Computed values

Task: estimate the DFT (PBE) result for AlCoCuNi in #216 (remark: not the ground state).
Answer: volume per atom 11.7 A^3/atom

Q: What does DFT-LDA give for CoMoRu2 in #187?
A: The magnetic moment per atom is 0.29 μB/atom.

Task: estimate the DFT-LDA result for Mg2PI in R3m.
Answer: effective mass of electrons 0.17 m0

Q: What does PBE+D3 give for P2Zn3 in #224?
A: The volume per atom is 17.8 A^3/atom.
In the lab, P2Zn3 (P42/nmc) shows a volume of 18.59 Å³/atom (diffraction).